Calculated properties

| Formula | Symmetry | Case | experimental value | Theory | Remark | Result |
|---|---|---|---|---|---|---|
| Pt-Ni-Cu compound Pt₂NiCu₅ | #47 | neutral Cu monovacancy (V_Cu) (site 4 of 4), vs. pure elements, 32 atoms/cell | - | GGA-PBEsol | - | defect formation energy 1.48 eV |
| Ta-Ru compound Ta₂Ru | #164 | Ti on the Ta site (Ti_Ta) (next to 5 Ru and 3 Ta), 1 of 24 replaced | - | HSE | - | electronic density of states near the Fermi level (within about 0.4 eV) 0.299 states/eV per atom |
| barium tin nitride (Ba₃SnN) | #221 | neutral N monovacancy (V_N), vs. pure elements, 40 atoms/cell | - | PET-OMat-S (machine-learned potential) | - | defect formation energy -0.48 eV |
| Ba-Pt-Ga compound BaPtGa₃ | #107 | neutral Ga-on-Pt antisite defect (Ga_Pt), supercell of 25 atoms | - | r²SCAN | - | electronic density of states near the Fermi level (within about 0.4 eV) 0.437 states/eV per atom |
| Mg₂SSe₄TeZn₄ | #8 | - | - | WC | - | volume 23.9 Å³ per atom |
| teepleite (BClH₄Na₂O₄) | - | Te on the Cl site (Te_Cl), 1 of 4 replaced | - | r²SCAN | - | cell spin magnetic moment 1 μ_B; maximum local spin moment 0.372 μ_B |
| delafossite AgAlO₂ | #166 | Y on the Ag site (Y_Ag), x_Y = 25% | undoped AgAlO2 (3-layer polytype, R-3m): band gap = 3.2 eV (powder, diffuse reflectance) | AM05 | - | calculated largest eigenvalue gap in the neighborhood of the Fermi level 1.226 eV; calculated energy gap between occupied and unoccupied states 0.000 eV |
| ordered In₀.₃₇₅Al₀.₆₂₅P | #160 | neutral P monovacancy (V_P) (site 6 of 8), supercell of 48 atoms | - | HSE | doubtful: a hybrid seldom loses a moment, so this one has probably kept a false state from its start | calculated largest eigenvalue gap in the neighborhood of the Fermi level 1.043 eV; calculated energy gap between occupied and unoccupied states 0.000 eV; cell spin magnetic moment 0.000 μ_B; maximum local spin moment 0.000 μ_B |
| copper aluminum selenide (CuAlSe₂) | #160 | (112̄0) surface, 5.9-Å-thick slab | - | HSE | - | EA 4.85 eV |
| hafnium chromium nitride (Hf₂CrN₃) | #139 | (001) surface, 13.1-Å-thick slab | - | MS-B86bl | - | electronic density of states near the Fermi level (within about 0.2 eV) 0.318 states/eV per atom; degree of spin polarisation around E_F 11.52 %; maximum local spin moment 2.872 μ_B |
| HRbS | #160 | Ra on the Rb site (Ra_Rb), 1 of 12 replaced | - | r²SCAN | - | lattice constant a 5.190 Å; c-axis length 10.18 Å; average bond length at the dopant site (3 nearest neighbors) 3.149 Å; relative change in mean atomic volume -0.621 % |
| F₂NP | #36 | Sn on the P site (Sn_P), 1 of 8 replaced | - | SOGGA | - | cell spin magnetic moment 0.998 μ_B; maximum local spin moment 0.434 μ_B |